According to PET-OMat-S (machine-learned potential), NiZnIn2 [P-3m1] has a frequency of the lowest Γ-point optical mode (negative values denote imaginary frequencies) of 94.82 cm⁻¹.
According to PET-OMat-S (machine-learned potential), InGaNAs [R3m] has a frequency of the lowest Γ-point optical mode (negative values denote imaginary frequencies) of 73.35 cm⁻¹.
According to PET-OMAD-S (machine-learned potential), a 2D form of WTe₂ (biaxially strained in plane by -0.5%) has a frequency of the lowest Γ-point optical mode (negative values denote imaginary frequencies) of 120.1 cm⁻¹.
At the MACE-MPA-0 (machine-learned potential) level, W₄Ti₃ [I4mm] shows a frequency of the lowest Γ-point optical mode (negative values denote imaginary frequencies) of 12.49 cm⁻¹.
At the SevenNet-0 (machine-learned potential) level, Ba₂Ag₂PBi [P6̄m2] shows a frequency of the lowest Γ-point optical mode (negative values denote imaginary frequencies) of 41.56 cm⁻¹.
At the PET-OMat-S (machine-learned potential) level, Cu₂ZnPbS₄ [I4̄] shows a frequency of the lowest Γ-point optical mode (negative values denote imaginary frequencies) of 72.95 cm⁻¹.
At the SevenNet-l3i5 (machine-learned potential) level, Nb2CN [Pmm2] (+2% biaxial strain in the (100) plane, other dimensions held) shows a frequency of the lowest Γ-point optical mode (negative values denote imaginary frequencies) of 138.6 cm⁻¹.
According to r²SCAN, Ta₂AsP [P6̄m2] has a frequency of the lowest Γ-point optical mode (negative values denote imaginary frequencies) of 153.1 cm⁻¹.
According to PET-OMat-S (machine-learned potential), TiCu [R3̄m] has a frequency of the lowest Γ-point optical mode (negative values denote imaginary frequencies) of 102.1 cm⁻¹.
According to GGA-PBEsol, K₂TaPO₆ [Fm3̄m] has a frequency of the lowest Γ-point optical mode (negative values denote imaginary frequencies) of 200.6 cm⁻¹, a mean high-frequency relative permittivity of 4.911, a n_∞ (orientational average) of 2.216 and a Δn (n_e − n_o) of 0.000.
According to GGA-PBE, Pb₂SnSe₃ [P3̄m1] (at p = 3 GPa) has a frequency of the lowest Γ-point optical mode (negative values denote imaginary frequencies) of 41.97 cm⁻¹.
According to GGA-PBE, ScGaN2 [P3m1] (on the lattice of ScAlN2) has a frequency of the lowest Γ-point optical mode (negative values denote imaginary frequencies) of 142.5 cm⁻¹, a mean high-frequency relative permittivity of 6.478, a n_∞ (orientational average) of 2.545 and a Δn (n_e − n_o) of -0.037.
At the DFT-LDA level, GeScInTe₄ [R3m] shows a frequency of the lowest Γ-point optical mode (negative values denote imaginary frequencies) of 21.76 cm⁻¹.
According to r²SCAN, HgZn₃S₄ [Pm] (ε_biax = +2% in the (010) plane) has a frequency of the lowest Γ-point optical mode (negative values denote imaginary frequencies) of 32.50 cm⁻¹.
According to MACE-MPA-0 (machine-learned potential), CoNiCu₂ [Pmm2] has a frequency of the lowest Γ-point optical mode (negative values denote imaginary frequencies) of 66.76 cm⁻¹.
At the revPBE level, SrHfP₂ [R3̄m] (at p = 1.5 GPa) shows a frequency of the lowest Γ-point optical mode (negative values denote imaginary frequencies) of 100.7 cm⁻¹.
According to GGA-PBEsol, InF₃ [R3̄c] has a frequency of the lowest Γ-point optical mode (negative values denote imaginary frequencies) of 109.9 cm⁻¹, a mean high-frequency relative permittivity of 2.344, a n_∞ (orientational average) of 1.531 and a Δn (n_e − n_o) of 0.017. Measurements on InF3 (R-3c) find a refractive index of 1.453 (at 589 nm).
At the r²SCAN level, Cd₄SeS₃ [P4̄3m] shows a frequency of the lowest Γ-point optical mode (negative values denote imaginary frequencies) of 49.14 cm⁻¹, a mean high-frequency relative permittivity of 5.763, a n_∞ (orientational average) of 2.401 and a Δn (n_e − n_o) of 0.000. Measurements on CdSe0.25S0.75 (alloy, P63mc) find a refractive index of 2.32 (film, transmission).
At the DFT-LDA level, ZrGeTe [P4/nmm] (+2.4% [001] uniaxial strain) shows a frequency of the lowest Γ-point optical mode (negative values denote imaginary frequencies) of 94.56 cm⁻¹.
At the PET-MAD-S 1.6 (machine-learned potential) level, HfNb₃Si₄ [Pm] shows a frequency of the lowest Γ-point optical mode (negative values denote imaginary frequencies) of 134.8 cm⁻¹.
At the SevenNet-l3i5 (machine-learned potential) level, ZrSiN₂O [Cc] shows a frequency of the lowest Γ-point optical mode (negative values denote imaginary frequencies) of 120.0 cm⁻¹.
At the GGA-PBEsol level, fluorite-type CoSi₂ [Fm3̄m] shows a frequency of the lowest Γ-point optical mode (negative values denote imaginary frequencies) of 341.4 cm⁻¹.
At the MACE-MPA-0 (machine-learned potential) level, Ta₃NbN₄ [P3m1] shows a frequency of the lowest Γ-point optical mode (negative values denote imaginary frequencies) of 48.06 cm⁻¹.
According to PET-MAD-S 1.6 (machine-learned potential), PbCdS₂ [R3̄m] has a frequency of the lowest Γ-point optical mode (negative values denote imaginary frequencies) of 60.00 cm⁻¹.
At the GGA-PBE level, Na3BiO4 [Cmmm] (-2.4% biaxial strain in the (001) plane) (remark: doubtful: the result may have an error that comes from the set-up or the analysis) shows a frequency of the lowest Γ-point optical mode (negative values denote imaginary frequencies) of -219.4 cm⁻¹.
At the PET-OMat-S (machine-learned potential) level, GeSi₃ [P3m1] (ε_biax = +1% in the (101̄0) plane) shows a frequency of the lowest Γ-point optical mode (negative values denote imaginary frequencies) of 93.73 cm⁻¹.
At the MACE-MPA-0 (machine-learned potential) level, Ni4SiGe3 [R3] shows a frequency of the lowest Γ-point optical mode (negative values denote imaginary frequencies) of 103.7 cm⁻¹.
At the PET-OMAD-S (machine-learned potential) level, MoWO₆ [P4mm] shows a frequency of the lowest Γ-point optical mode (negative values denote imaginary frequencies) of -164.8 cm⁻¹.
At the r2SCAN+rVV10 level, InTe [R3m] shows a frequency of the lowest Γ-point optical mode (negative values denote imaginary frequencies) of 34.43 cm⁻¹.
According to SevenNet-0 (machine-learned potential), Mg2ZnCu3 [R-3m] has a frequency of the lowest Γ-point optical mode (negative values denote imaginary frequencies) of 85.49 cm⁻¹.
According to DFT-LDA, WZ AlAs has a frequency of the lowest Γ-point optical mode (negative values denote imaginary frequencies) of 67.85 cm⁻¹ and a mean high-frequency relative permittivity of 9.482. In experiments on AlAs (F-43m), the electronic permittivity is 8.5.
According to GGA-PBEsol, GaAs [P6₃mc] (at the lattice parameters of GaP) has a frequency of the lowest Γ-point optical mode (negative values denote imaginary frequencies) of 33.67 cm⁻¹.